Simulation summary

Formula	Space group	Case	measured	Theory	Result
NaTaO3	Pnma	at 8 GPa	NaTaO3 (Pnma) at ambient pressure: volume 12.54 Å³/atom (diffraction)	LDA	average volume per atom 10.7 Å^3/atom
TiNbN2	P-6m2, no. 187	-	-	SevenNet-l3i5 (machine-learned potential)	average volume per atom 10.4 Å^3/atom
ZrSi3O8	C2/m, no. 12	-	-	SevenNet-0 (machine-learned potential)	average volume per atom 9.2 Å^3/atom
L10 PtZn	-	-3.6% biaxial strain in (001), no Poisson relaxation	-	PBE	min. optical phonon freq. at Γ (imag. as negative) 169.8 1/cm